Calculated properties

| Compound | Space group | System | Theory | Remark | Result | experiment |
|---|---|---|---|---|---|---|
| tetragonal KCaP | P4/nmm, tetragonal | - | TASK | - | conduction-band effective mass 1.01 m_e | - |
| Na3HF2 | P-3m1 | - | r2SCAN+rVV10 | - | mean atomic volume 12.2 Å^3/atom | - |
| ZrPt2Zn | Fm-3m | - | HSEsol | - | mean atomic volume 16.2 Å^3/atom | - |
| NiCo2SiGe | P-6m2 | at 12 GPa | r2SCAN | - | cell parameter a 3.692 angstrom; unit-cell parameter c 4.825 angstrom; volumetric mass density 8.084 g/cm³; average nearest-neighbor distance 2.287 angstrom; shortest Ge–neighbor distance in the first coordination shell 2.413 angstrom; longest Ge bond length in the first coordination shell 2.441 angstrom | - |
| rhombohedral In₂Ga₂Al₃Sb₇ | R3m, rhombohedral | - | r2SCAN | - | mean atomic volume 30.9 Å^3/atom | - |
| 1T-VTe₂ | P3̄m1, trigonal | +6.75% shear strain between [1-100] and [11-20] | LDA | - | magnetic moment 0.26 μ_B/atom | - |
| monoclinic Ba₂CuAgCd₂S₅ | Cm, monoclinic | +1.5% biaxial strain in the (001) plane | r2SCAN | - | E_strain 3.058 meV per atom; half-trace of the in-plane stress tensor (compression negative) 1.359 GPa | - |
| In2AlP2As | I-4m2 | - | HSE06 | - | calculated minimum direct band gap 1.695 eV | - |
| L12 Fe₃Pt | - | - | MACE-MPA-0 (machine-learned potential) | - | mean atomic volume 13.1 Å^3/atom | volume 14.49 Å³/atom (diffraction) |
| CsBrF2 | R-3m | - | PBEsol | - | enthalpy of formation -1.85 eV per atom | - |
| ZrSnO4 | I41/amd | - | HSE06 | - | calculated Eg 4.43 eV | - |
| ZnBr2 | P42/nmc | - | rVV10 | - | mean atomic volume 28.7 Å^3/atom | ZnBr2 (I41/acd): volume 29.42 Å³/atom (diffraction) |
| orthorhombic Hf₂ZrTiN₄ | Pmm2, orthorhombic | - | HSE06 | - | average DOS within approximately ±0.2 eV of the Fermi level 0.271 states/eV per atom | - |
| monoclinic Ru₂Co₂Ni | P2/m, monoclinic | - | PBEsol | - | average DOS within approximately ±0.4 eV of the Fermi level 1.255 states/eV per atom; spin polarization near the Fermi level -30.82 %; Voigt–Reuss–Hill shear modulus 128.6 GPa; VRH-averaged elastic modulus E 331.4 GPa; max. Γ phonon freq. (computed cell) 280.8 cm^-1; largest local magnetic moment (spin contribution) 1.753 Bohr magnetons | - |
| rhombohedral HgTlAs₃O₆ | R3, rhombohedral | - | HSE03 | without LO-TO splitting | maximum zone-center phonon frequency (no LO-TO splitting) 840 cm^-1 | - |
| orthorhombic ScInZr₂C₄ | Cmmm, orthorhombic | - | r2SCAN+SOC | - | average DOS within approximately ±0.2 eV of the Fermi level 0.528 states/eV per atom | - |
| orthorhombic Mg₃ZnO₄ | Pmmm, orthorhombic | -1% uniaxial strain along [010] | PET-OMAD-S+D3(BJ) (machine-learned potential) | - | mean atomic volume 9.2 Å^3/atom | - |
| tetragonal AgCuTlInS₄ | I4̄, tetragonal | - | LDA | - | bulk modulus B0 71 GPa | - |
| B20 MnGe | - | at 15 GPa | rMS-RPBEl | - | average DOS within approximately ±0.2 eV of the Fermi level 0.364 states/eV per atom; spin polarization near the Fermi level -32.15 %; largest local magnetic moment (spin contribution) 2.188 Bohr magnetons | MnGe (B20, P213) at ambient pressure: ordered moment 1.81 μB (for Mn, neutron powder diffraction) |
| tetragonal CsRb₂ReO₄ | I4̄, tetragonal | +0.8% biaxial strain in the (001) plane | MACE-MPA-0+D3(BJ) (machine-learned potential) | - | E_strain 0.557 meV per atom; half-trace of the in-plane stress tensor (compression negative) 0.502 GPa | - |
| orthorhombic Mn₂Mo | Fmmm, orthorhombic | - | LDA | doubtful | average DOS within approximately ±0.4 eV of the Fermi level 1.601 states/eV per atom; spin polarization near the Fermi level 22.07 %; largest local magnetic moment (spin contribution) 1.983 Bohr magnetons | - |
| trigonal TiNb₃C₂P₂ | P3m1, trigonal | - | PET-MAD-S 1.6 (machine-learned potential) | without LO-TO splitting | maximum zone-center phonon frequency (no LO-TO splitting) 557 cm^-1 | - |
| tetragonal In₂CdF₄ | I4/mmm, tetragonal | - | rVV10 | - | lowest ω_opt(Γ) (< 0 if imaginary) 56.41 cm^-1 | - |
| monoclinic Ge₂STe | Cm, monoclinic | +1% biaxial strain in the (100) plane | LDA | - | mean atomic volume 22.5 Å^3/atom | - |
| trigonal MoV₂S₄Se₂ | P3̄m1, trigonal | - | rVV10 | - | C13 21.53 GPa; C33 49.32 GPa; C44 13.88 GPa; largest local magnetic moment (spin contribution) 0.681 Bohr magnetons; VRH Poisson's ratio 0.232 | - |
| cubic BaSrCaWO₆ | F4̄3m, cubic | - | HSE06 | - | calculated Eg 4.28 eV | - |
| hexagonal CuS | P6₃mc, hexagonal | +2.4% biaxial strain in the (0001) plane | AM05 | - | average DOS within approximately ±0.4 eV of the Fermi level 0.816 states/eV per atom | - |
| rhombohedral Mg₂Cd₃S₃Te₂ | R3m, rhombohedral | +1.6% uniaxial strain along [11-20], other dimensions held | HSE06 | - | calculated minimum direct band gap 1.010 eV; E_strain 1.673 meV per atom; uniaxial normal stress (compression negative) 1.173 GPa | - |
| tetragonal NaCd₂GaO₄ | I4̄2m, tetragonal | - | PBEsol | without LO-TO splitting | maximum zone-center phonon frequency (no LO-TO splitting) 617 cm^-1 | - |
| N | P42/mnm | at 1 GPa | rVV10 | - | lowest ω_opt(Γ) (< 0 if imaginary) 62.63 cm^-1 | - |
| orthorhombic YGe₃ | Cmcm, orthorhombic | +2.4% biaxial strain in the (010) plane, other dimensions held | r2SCAN | - | average DOS within approximately ±0.2 eV of the Fermi level 0.317 states/eV per atom; E_strain 13.69 meV per atom; half-trace of the in-plane stress tensor (compression negative) 4.174 GPa | - |
| hexagonal Rb₂O | P6₃/mmc, hexagonal | - | HSE06 | doubtful: it includes the strain energy of another functional's geometry | enthalpy of formation -0.86 eV per atom | Rb2O (Fm-3m): formation enthalpy -330.1 kJ/mol (constant-enthalpy free-energy fit from 298 K) |